C40 TaSi2(0001) surface, 10.9 Å slab by vdW-DF2 → density of states within about 0.2 eV of the Fermi energy 0.726 states/eV per atom
LiSe (P63/mmc) by GGA-PBEsol → formation enthalpy -0.89 eV atom⁻¹
Al3Ga2P4Sb (Cm) by GGA-PBEsol (remark: doubtful: it includes the strain energy of another functional's geometry) → formation enthalpy -0.38 eV atom⁻¹
Ag3Cd(0001) surface (P63/mmc), 7.1 Å slab by GGA-PBEsol → density of states within about 0.2 eV of the Fermi energy 0.319 states/eV per atom
NaLiNb2O6 (R3) by GGA-PBEsol → formation enthalpy -2.63 eV atom⁻¹
Hf3S5Se (P3m1), point defect P(S) (site 5 of 5), 1/20 substitution by PBE+D3(BJ) → unit-cell edge length a 3.617 Å, c 17.29 Å, average distance from the dopant site to its 3 nearest neighbors 2.561 Å, volume change per atom -1.027 %
petříčekite (CuSe2), (1 0 0) surface, 9.9 Å slab by optB88-vdW → work function φ 5.14 eV
Zr2As3P (Pm) by GGA-PBE → formation enthalpy -0.88 eV atom⁻¹
FeCo3, (001) film, about 8 Å thick ({111} on the underlying cubic axes), with Al for the outermost Fe by GGA-PBEsol → work function φ 4.73 eV
KCaCO3F (P-6m2) by MACE-MPA-0 (machine-learned potential) → mean atomic volume 14.9 Å3/atom [experimental value: volume 14.34 Å³/atom (295 K, diffraction)]
Hf3ZrMoWN6 (R3) by SevenNet-0 (machine-learned potential) → Θ_D (elastic) 428.5 K
BiSbSe2Te, nanosheet by GGA-PBEsol → computed width of the largest electronic gap close to E_F 0.828 eV, computed energy of the lowest unoccupied state relative to the highest occupied state 0.828 eV
V6BiSb3 (R3m) by rev-vdW-DF2 → density of states within about 0.4 eV of the Fermi energy 0.867 states/eV per atom
CoAgAl2(1 1 0) surface (P4mm), 9.0 Å slab by GGA-PBE → magnetization M 0.11 Bohr magnetons per atom
Li4SrCaNb4O14 (Amm2) by r²SCAN+rVV10 (remark: doubtful: it includes the strain energy of another functional's geometry) → formation enthalpy -2.88 eV atom⁻¹
r-BN (R3m), nanosheet, 3-layer stack by HSE (remark: doubtful) → CBM depth below vacuum 1.14 eV [experimental value: BN (cubic, F-43m): electron affinity -0.3 eV]